* GeBi₄Te₇ (P3̄m1): GW (G0W0@PBE) theoretical bandgap 0.62 eV; vs experimental value: band gap 0.21 eV (powder, temperature dependence of resistivity in the intrinsic region)
* Ni₅Ga₃Pb₂ intermetallic (Cmcm): DFT-PBE cell length a 4.156 Å, cell length b 12.53 Å, lattice constant c 11.78 Å
* ScAl₅N₆ (scandium aluminum nitride) (P3m1): DFT (LDA) (remark: doubtful: it includes the strain energy of another functional's geometry) formation energy -1.92 eV atom⁻¹
* CuCrMnO₄ (copper chromium manganese oxide) (Imma): DFT-r2SCAN magnetic moment per atom 0.86 μ_B/atom
* Ca₂SbF (R3̄m): PET-MAD-S 1.6 (machine-learned potential) (remark: without LO-TO splitting) highest optical phonon frequency at Γ 225 cm⁻¹
* BiTaBr₈ (bismuth tantalum bromide) (P2/m): optB88-vdW volume per atom 31.8 Å3/atom
* TiSiO₄ (Cmmm): DFT-PBEsol formation energy -2.86 eV atom⁻¹
* Sc₃Al₂InN₆ (scandium aluminum indium nitride) (P1̄), ordered P1̄ structure with 43% unlike-atom pairs: DFT-PBEsol formation energy -1.37 eV atom⁻¹
* Ga₃AlP₃As (Cm), (001) biaxial strain, ε = +2.4%: DFT-PBE cell length a 8.056 Å, cell length b 8.057 Å, lattice constant c 6.771 Å, crystal density 3.797 g/cm3, mean nearest-neighbour distance 2.414 Å, minimum first-shell distance around Al 2.397 Å
* Sr2HfSnO6 (I4/m), +2% uniaxial strain along [110]: DFT (LDA) lowest Γ-point phonon frequency excluding acoustic modes (imaginary reported as negative) -94.96 cm⁻¹
* Mg₃SeTe₂ (P3m1), (0001) biaxial strain, ε = +0.5%: DFT (LDA) theoretical smallest valence-to-conduction band gap at the same k-point 1.614 eV
* HfNbN₂ (hafnium niobium nitride) (P6̄m2), [112̄0] axis strained uniaxially by +1%: SevenNet-0 (machine-learned potential) volume per atom 11.3 Å3/atom
* ScIn₇N₈ (scandium indium nitride) (C2/m): PET-OMat-S (machine-learned potential) formation energy -0.01 eV atom⁻¹
* Y2CdSe4 (P3m1), P3m1 order with 25% unlike pairs: DFT-PBEsol volume per atom 32.5 Å3/atom
* MnAu intermetallic (Pm3̄m), using the MnPd cell parameters: PW91 density of states within about 0.4 eV of the Fermi energy 0.558 states/eV per atom, maximum local spin moment 3.491 μB; vs experimental value: unstrained MnAu (phase not stated): ordered moment 4.6 μB (for Mn, neutron diffraction)
* TaPbS₃Te (P3m1), at p = 0.5 GPa: DFT-PBE density of states within about 0.2 eV of the Fermi energy 0.603 states/eV per atom
* Cs₂Pb₂Cl₃Br₃ (P4̄m2): DFT-PBEsol hole effective mass m_h* harmonically averaged over directions 0.153 m₀
* Al₂SbAs (R3m), (0001) biaxial strain, ε = -2.4%: DFT-PBE (remark: without LO-TO splitting) highest optical phonon frequency at Γ 356 cm⁻¹
* La₂HfN₂S₂ (P6̄m2): DFT-r2SCAN formation energy -1.68 eV atom⁻¹
* Au₃Cu intermetallic (Pm3̄m), [001] axis strained uniaxially by -1%: DFT-r2SCAN average band velocity magnitude at E_F 8.989 10⁵ m/s, energy relative to the unstrained structure 0.392 meV/atom, tension-positive uniaxial stress -0.688 GPa
* Mn₆O (manganese oxide) (P3̄1m): WC volume per atom 9.9 Å3/atom
* Na2LiFeF6 (P-3m1): DFT-PBE (remark: doubtful) hole effective mass m_h* harmonically averaged over directions 6.308 m₀
* Sn₃PtS₇Se (R3m): DFT-PBEsol hole effective mass m_h* harmonically averaged over directions 0.867 m₀, Voigt–Reuss–Hill shear modulus 27.55 GPa, isotropic Young's modulus in the Voigt–Reuss–Hill (VRH) scheme 67.80 GPa, single-crystal elastic constant C11 74.48 GPa, single-crystal elastic constant C12 21.12 GPa
* NbOsO₄ (niobium osmium oxide) (Cmmm), [100] axis strained uniaxially by +2%: DFT-r2SCAN (remark: doubtful) lattice constant c 2.830 Å
* EuO (europium oxide) (R3m): DFT-HSE06 (remark: not the ground state) theoretical bandgap 1.12 eV; vs experimental value: EuO (fcc, Fm-3m): optical gap 1.12 eV (4f to 5d t2g gap)
* 2H-BaMnO₃ (P6₃/mmc), ferromagnetic configuration: DFT-PBE cell length a 5.773 Å, lattice constant c 4.926 Å, crystal density 5.612 g/cm3, mean nearest-neighbour distance 2.117 Å; vs experimental value: BaMnO3 (BaNiO3 type, P63/mmc): a = 5.7, c = 4.8 Å (low-temperature form); BaMnO3 (β, hexagonal, P63/mmc): density 6.07 g/cm³ (pycnometry)
* WMoZn12 (R-3m), -3% biaxial strain in the (0001) plane: DFT-PBE (remark: doubtful) density of states within about 0.4 eV of the Fermi energy 0.364 states/eV per atom, spin polarisation of the electronic states near the Fermi level -11.29 %
* HfTiO₄ (hafnium titanium oxide) (C2/m): DFT-PBE hole effective mass m_h* harmonically averaged over directions 3.058 m₀
* SrCo₂Re₂O₇ (strontium cobalt rhenium oxide) (R32): PBE+U maximum local spin moment 2.490 μB
* InGaAlN₃ (indium gallium aluminum nitride) (P3m1), (0001) biaxial strain, ε = -2.25%: DFT-PBE energy relative to the unstrained structure 14.53 meV/atom, mean in-plane normal stress in the tension-positive convention -8.250 GPa
* MnPtCo6 (P4/mmm), on the lattice of MnFeCo6: DFT (LDA) mean nearest-neighbour distance 2.349 Å, average Pt-site bond length (12 nearest neighbors) 2.444 Å
* B2 TiRh: revPBE (remark: doubtful) average band velocity magnitude at E_F 3.094 10⁵ m/s